DFT results

We ran r2SCAN meta-GGA on CoAl2 in Cmmm (pressure: 10 GPa) and found that its volume is 12 Å³ per atom.
We ran DFT (PBE) on bcc Fe in Im-3m and found that its lattice constant a is 2.833 Å, its density is 8.153 g/cm³ and its mean distance to the nearest neighbour is 2.454 Å. Experiment gives Fe (Im-3m) a = 2.866 Å (α, cI2, 298 K) and a density of 7.88 g/cm³ (bcc, 298 K).
We ran HSE06@PBE on Sn4S2TeSe in Pm ((001) biaxial strain, ε = +2.4%) (remark: doubtful: the step to a band edge, which was taken from another method's bands, may not hold here) and found that its calculated band gap is 1.2 eV.
We ran DFT (PBE) on Mg4AlNbO8 in I-4 (remark: doubtful) and found that its hole mass (harmonic mean over directions) is 3.040 m_e.
When NiO in R-3m is calculated with LDA+U, the largest spin moment on one atom is 1.609 μB. When it is measured, the ordered moment is 2 μB (rhombohedral, for Ni, neutron diffraction).
We ran PET-OMat-S+D3(BJ) (machine-learned potential) on Sn3Ge3Si6N16 in P1 (-2.25% biaxial strain in the (010) plane) and found that its volume is 12 Å³ per atom.
When Pb2ZrTiO6 in P4/mmm is calculated with r2SCAN meta-GGA, the volume is 13 Å³ per atom.
We ran DFT (PBEsol) on InGa2N3 in P3m1 and found that its shear modulus (Hill average) is 79.69 GPa, its Young's modulus (Hill average) is 205.6 GPa, its elastic constant C11 is 286.5 GPa, its elastic constant C12 is 102.3 GPa and its elastic constant C13 is 87.35 GPa.
When GaN ((11-20) biaxial strain, ε = +1.5%) is calculated with DFT (PBE), the energy relative to the unstrained cell is 5.039 meV/atom and the mean in-plane stress, positive in tension is 5.413 GPa.
When double perovskite Y2NiRuO6 is calculated with PBE+U, the largest spin moment on one atom is 1.740 μB.
When Hf3Zr2O10 in R-3m (+3% biaxial strain in the (10-10) plane) is calculated with DFT (PBEsol), the mean electron mass is 1.01 electron masses.
When MnFeRh2 in P4/mmm is calculated with optB86b-vdW (remark: doubtful: it includes the strain energy of another functional's geometry), the energy of formation is 0.0 eV per atom.
We ran r²SCAN+rVV10 on YAlO3 in R-3c and found that its volume is 10 Å³ per atom. In experiments on YAlO3 (P63/mmc), the volume is 12.34 Å³/atom (diffraction).
We ran MACE-MPA-0 (machine-learned potential) on IrCo4 in I4/mmm and found that its elastic constant C44 is 149.2 GPa, its Poisson's ratio (Hill average) is 0.276, its longitudinal speed of sound in a polycrystal is 5.628 km/s, its transverse speed of sound in a polycrystal is 3.130 km/s and its elastic Debye temperature is 455.9 K.
We ran DFT (PBEsol) on a 2D sheet of Sb3In2GaSe6Te3 (remark: doubtful) and found that its electron affinity is 4.2 eV.
We ran PBE+D3(BJ) on ordered W0.5Mo0.5Se3 in Pmma (pressure: 1 GPa) and found that its longest distance from Mo to its first shell of neighbours is 2.475 Å and its change in volume is -3.486 %.
We ran revPBE on Cd2Pb3Se2Te3 in Cm (remark: doubtful: it relaxed to a cell whose proportions differ from the given one's by over 8%) and found that its volume is 40 Å³ per atom.
When B2 RuAl in Pm-3m is calculated with DFT (PBEsol), the density of states within about 0.2 eV of the Fermi level is 0.773 states/eV per atom, the mean Fermi velocity is 5.687 10⁵ m/s, the shear modulus (Hill average) is 116.9 GPa, the Young's modulus (Hill average) is 298.0 GPa, the elastic constant C11 is 342.1 GPa and the elastic constant C12 is 159.8 GPa. Measurements on RuAl (Pm-3m) find a shear modulus of 106 GPa (polycrystal, experimental column of Table 8) and a Young's modulus of 267 GPa (B2).
When Sb4S2TeSeI4 in Pm (shear strain of +2.4% between the [010] and [100] directions) is calculated with HSE06@PBE, the calculated smallest direct gap is 1.655 eV.
We ran DFT (PBEsol) on NiAs-type CrTe and found that its net moment is 1.7 μB per atom. Measurements on CrTe (P63/mmc) find a saturation moment per atom of 1.25 μB.
When Nb2W2Se5Te3 in P3m1 ((0001) biaxial strain, ε = -0.5%) is calculated with rev-vdW-DF2, the volume is 23 Å³ per atom.
We ran TASK on Al2NP in P-6m2 (remark: doubtful) and found that its hole mass (harmonic mean over directions) is 1.387 m_e.
When rhombohedral Ni3Se2 in R32 ((0001) in-plane biaxial strain of -1.5%, no out-of-plane cell relaxation) is calculated with DFT-LDA, the lowest optical phonon at the zone centre (negative if imaginary) is 163.8 cm⁻¹.
We ran DFT-LDA on rock-salt HfN in Fm-3m ((001) in-plane biaxial strain of +1.5%, no out-of-plane cell relaxation) and found that its density of states within about 0.2 eV of the Fermi level is 0.303 states/eV per atom, its mean Fermi velocity is 10.86 10⁵ m/s, its energy relative to the unstrained cell is 11.79 meV/atom and its mean in-plane stress, positive in tension is 11.04 GPa.
We ran DFT-LDA on Fe3Si in Pm-3n (remark: doubtful) and found that its density of states within about 0.2 eV of the Fermi level is 0.911 states/eV per atom.
When InGa2As3 in P3m1 is calculated with DFT (PBEsol), the elastic constant C44 is 30.97 GPa, the Poisson's ratio (Hill average) is 0.268, the Vickers hardness (empirical estimate) is 5.209 GPa, the longitudinal speed of sound in a polycrystal is 4.487 km/s, the transverse speed of sound in a polycrystal is 2.527 km/s and the elastic Debye temperature is 288.0 K.
We ran DFT (PBEsol) on Cu4NH in P-43m (remark: doubtful: the cell is unstable against strain in DFT) and found that its elastic constant C11 is 140.7 GPa, its elastic constant C12 is 127.3 GPa and its elastic constant C44 is -5.59 GPa.
We ran PET-MAD-S 1.6 (machine-learned potential) on TiWO4 in I-4m2 (-2.25% biaxial strain in the (001) plane, other dimensions held) and found that its energy relative to the unstrained cell is 25.55 meV/atom and its mean in-plane stress, positive in tension is -17.80 GPa.
We ran PET-MAD-S 1.6 (machine-learned potential) on GeSi3 in P3m1 and found that its volume is 21 Å³ per atom.
We ran SCAN on YCrO4 in I41/a (-1% biaxial strain in the (001) plane) and found that its net moment is 0.2 μB per atom.
When TaZr2P3 in I4/mmm is calculated with WC, the density of states within about 0.2 eV of the Fermi level is 0.518 states/eV per atom.
We ran SCAN on rhombohedral Al4C3 ((0001) biaxial strain, ε = +1.5%) and found that its calculated band gap is 1.6 eV. Experimentally, unstrained Al4C3 (R-3m) has a band gap of 2.3 eV (single crystal, optical absorption).